DFT results

Crystal; Symmetry; Case; Method; Volume [Å³/atom]; expt.
AgAlS2; R-3m; -; SOGGA; 19; AgAlS2 (P3m1): volume = 18.14 Å³/atom (diffraction)
CoSi2; I4/mcm; -; r²SCAN+rVV10; 12; CoSi2 (Fm-3m): volume = 12.87 Å³/atom (diffraction)
SrGaB2O6; R-3; (0001)-plane biaxial strain: -0.5%; PBEsol; 11; -
IrRh2Pt; I-4m2; -; HSE06; 14; -
Sc4Ir2Pt; R-3m; -; r²SCAN+SOC; 19; -
ScCdGa; P-6m2; -; PBEsol; 19; -
YScGa2N4; C2/m; -; PBEsol; 11; -
rhombohedral LaGaO3; -; (0001)-plane biaxial strain: +2.4%; WC; 12; unstrained LaGaO3 (R-3c): volume = 11.91 Å³/atom (diffraction)